r²SCAN run on intermetallic YPd (Cmcm) (remark: without LO-TO splitting) finished: highest zone-center phonon = 168 cm⁻¹
GLLB-SC run on RbLiS (rubidium lithium sulfide) (P4/nmm) finished: computed band gap = 6.09 eV
LDA run on AsCaNaO4 (I-4) finished: volume = 16.7 Å³ per atom; vs experiment: AsCaNaO4 (Pnma): volume 14.32 Å³/atom (173 K, diffraction)
HISS run on D03 Fe3Si, -2.4% uniaxial strain along [001], other dimensions held (remark: doubtful) finished: lowest optical phonon at the zone centre (negative if imaginary) = 194.1 cm⁻¹
r²SCAN run on Ra2SrBr6 (radium strontium bromide) (P-62m), on the lattice of Ba2SrBr6 (remark: without LO-TO splitting) finished: highest zone-center phonon = 152 cm⁻¹
optB86b-vdW run on MoAs (P-6m2), -2% uniaxial strain along [0001] finished: resistivity times mean free path, ρλ (in the basal plane) = 13.67 10⁻¹⁶ Ω m², resistivity times mean free path, ρλ (along c) = 10.18 10⁻¹⁶ Ω m², energy relative to the unstrained cell = 5.944 meV/atom, uniaxial stress, positive in tension = -6.007 GPa
r²SCAN run on TiPdP (titanium palladium phosphide) (P-62m) (remark: doubtful) finished: resistivity from phonons at 300 K (in the basal plane) = 155.8 μΩ cm, resistivity from phonons at 300 K (along c) = 150.9 μΩ cm, electron-phonon coupling constant λ = 0.907, electrons' mean free path at 300 K = 1.496 nm
PET-MAD-S 1.6 (machine-learned potential) run on gahnite (Al2O4Zn), -1.5% biaxial strain in the (001) plane finished: energy relative to the unstrained cell = 3.846 meV/atom, mean in-plane stress, positive in tension = -4.425 GPa
CHGNet 0.3.0 (machine-learned potential) run on Ga2AlAs3 (gallium aluminum arsenide) (I-4m2) finished: volume = 23.7 Å³ per atom
r²SCAN run on Ni8Sn (I4/mmm), +1.5% biaxial strain in the (001) plane finished: magnetic moment = 0.46 μB per atom
MACE-MPA-0 (machine-learned potential) run on BrCl5MnTl2 (I4mm), on the lattice of Cs2MnCl5Br (remark: without LO-TO splitting) finished: highest zone-center phonon = 309 cm⁻¹
HSE06+D3 run on SiH3Br (Cmc21), at 2 GPa finished: volume = 15.1 Å³ per atom
GGA-PBEsol run on GaAlN2 (P4/nmm), at 8 GPa finished: lowest optical phonon at the zone centre (negative if imaginary) = 163.3 cm⁻¹, mean lattice thermal conductivity at 300 K = 25.96 W/(m K), lattice thermal conductivity across the c axis at 300 K = 28.96 W/(m K), lattice thermal conductivity along the c axis at 300 K = 19.96 W/(m K), mean lattice thermal conductivity at 300 K with a single isotope of each element = 26.14 W/(m K)
GGA-PBEsol run on BaAuO4 (barium gold oxide) (P-1) (remark: doubtful: it relaxed to a cell whose proportions differ from the given one's by over 8%) finished: formation energy = -1.08 eV per atom
vdW-DF3-opt1 run on intermetallic ScLaPt2Al2 (P-3m1), at 12 GPa finished: density of states within about 0.2 eV of the Fermi level = 0.523 states/eV per atom
PET-OMat-S (machine-learned potential) run on intermetallic Sc6Ru2LiAg3 (I4mm) finished: shear modulus (Hill average) = 34.29 GPa, Young's modulus (Hill average) = 89.67 GPa, highest zone-centre vibration of the computed cell = 348.1 cm⁻¹, energy of mixing from Sc3RuAg2 and Sc3RuLi2 in the P4/mmm structure = -13.89 meV/atom, Poisson's ratio (Hill average) = 0.307, longitudinal speed of sound in a polycrystal = 4.598 km/s